First-principles data

crystal & space group & system & method & calculated energy gap [eV] & experiment \\
\hline
ScAlN2 & P3m1 & +3.6% uniaxial strain along [11-20] & GW (G0W0 from PBE) & 4.0 & - \\
YScGaN3 & P3m1, #156 & - & HSE06 & 1.8 & - \\
FeNiB2 & I-4m2, #119 & -3% biaxial strain in the (110) plane & PBEsol & 0.0 & - \\
SnGeSe4 & - & two-dimensional structure & HSEsol & 0.9 & - \\
SiGe5 & I-4m2, #119 & - & HSE06@PBE & 0.9 & - \\
CoAl5 & R-3c & on the lattice of MoAl5 & PBEsol & 0.0 & - \\
Cs2Sr2Cl3Br3 & P-4m2, #115 & - & HSE06@PBE & 5.8 & - \\
BiAs & P63/mmc, #194 & - & WC & 0.0 & - \\
Ce3ZrO8 & C2/c & +3.6% biaxial strain in the (010) plane, other dimensions held & PBEsol & 1.7 & - \\
Ti3MoN2 & C2 & - & PBEsol & 0.0 & - \\
BC8 C & - & +2.4% biaxial strain in the (110) plane, other dimensions held & rSCAN & 2.7 & C (diamond, Fd-3m): band gap 5.47 eV (undoped) \\
SnGeO4 & Pmn21, #31 & +1% biaxial strain in the (010) plane & HSE06@PBE & 2.2 & - \\
Fe6GaSn & P-6m2, #187 & spins ferromagnetic & LDA & 0.0 & - \\
cubic RbSnI3 & - & - & GW (G0W0 from PBE) & 0.8 & - \\
Hg2Zn4Se3Te3 & P3m1, #156 & +6.75% shear strain between [11-20] and [0001] & PBEsol & 0.0 & - \\
Ca2AuAgSb4 & P-4m2, #115 & on the lattice of La2AuAgSb4 & r2SCAN & 0.0 & - \\
CoNi3Si4 & Pm, #6 & +3% biaxial strain in the (010) plane, other dimensions held & optB88-vdW & 0.0 & - \\
PdAu & R-3m & +1.5% biaxial strain in the (0001) plane & PBEsol & 0.0 & - \\
HfTiS4 & I-4m2, #119 & +0.5% biaxial strain in the (100) plane & PBE & 0.0 & - \\
Mg2GeSiO6 & Cc & - & PBE & 3.4 & - \\
InGaSe2 & P-6m2, #187 & on the lattice of InGaS2 & HSE06@PBE & 1.3 & - \\
Ba2TiSnO6 & P4/mmm, #123 & -3% biaxial strain in the (001) plane & revPBE & 2.4 & - \\
AlIn2GaAs4 & P-42m & +0.8% uniaxial strain along [001] & r2SCAN & 0.7 & - \\
CdTiN2 & R-3m, #166 & +1.6% biaxial strain in the (0001) plane & PBE & 0.9 & - \\
2H-WSe2 & - & +1.5% biaxial strain in the (0001) plane & PBE+D3(BJ) & 0.9 & unstrained WSe2 (P63/mmc): band gap 1.21 eV (indirect, bulk) \\
Cs2AuMnCl6 & P-3m1, #164 & at 2 GPa & PBEsol & 0.0 & - \\
MgCdGeSiO6 & R3 & - & PBE0@PBE & 5.6 & - \\
BaCaFeH6 & F-43m, #216 & - & GW (G0W0 from PBE) & 2.2 & - \\
WMo7N8 & Cm & at 9 GPa & RPBE & 0.0 & - \\
Co2InSb & P21 & -1.5% uniaxial strain along [001] & PBEsol & 0.0 & - \\
24R-SiC & R3m & at 6 GPa & PBE & 1.7 & SiC (24R, R3m) at ambient pressure: band gap 2.73 eV (indirect, exciton energy gap (exciton binding energy not added), low temperature, optical absorption and luminescence) \\
WSSe & P-3m1 & - & HSE06 & 1.3 & WSSe (P3m1): optical gap 1.9 eV (film, 1 layer, 0 K, photoluminescence) \\